Calculated properties

Formula	Symmetry	Case	Method	Volume per atom [Å3/atom]	experiment
MgHg$_{2}$ZnTe$_{4}$	Pmm2, orthorhombic	-	HSE12	33.1	-
Sr2RuGa	R3m	-	rev-vdW-DF2	32.4	-
La3FeBi	R3m	+1% biaxial strain in the (0001) plane	MACE-MPA-0 (machine-learned potential)	30.2	-
CaN2Cl2	C2/m	+1.6% biaxial strain in the (001) plane	vdW-DF-cx	26.1	-
V3Ag2	Fmmm	-	PBEsol	14.5	-
Mg$_{5}$HgO$_{6}$	P4/mmm, tetragonal	-	r2SCAN	10.5	-
CsKPdCl$_{4}$	Pmmm, orthorhombic	-	PBEsol	32.3	-
γ-Mg$_{2}$GeO$_{4}$	-	at 3 GPa	optB88-vdW	10.2	Mg2GeO4 (Fd-3m) at ambient pressure: volume 10.01 Å³/atom (diffraction)
ZrTiNi$_{2}$Ge$_{4}$	P4mm, tetragonal	-	MACE-MPA-0 (machine-learned potential)	15.6	-
zinc-blende Sn$_{0.5}$Ge$_{0.5}$	-	-	r2SCAN+SOC	28.8	-
CoNi$_{2}$Cu	P4/mmm, tetragonal	-	SevenNet-0 (machine-learned potential)	11.3	-
chalcopyrite ZnSnP$_{2}$	I$\bar{4}$2d, tetragonal	-	r2SCAN	22.6	-
LuFBr$_{2}$	Immm, orthorhombic	-	rVV10	27.3	-
TaRu$_{3}$Ge$_{2}$	P4/mmm, tetragonal	+1.6% uniaxial strain along [001]	r2SCAN	14.3	-
NaCaLuH$_{6}$	P$\bar{6}$, hexagonal	at 2.5 GPa	r2SCAN	10.3	-
chalcopyrite AgAlSe$_{2}$	-	at 1.5 GPa	MACE-MPA-0 (machine-learned potential)	24.7	AgAlSe2 (I-42d) at ambient pressure: volume 23.83 Å³/atom (diffraction)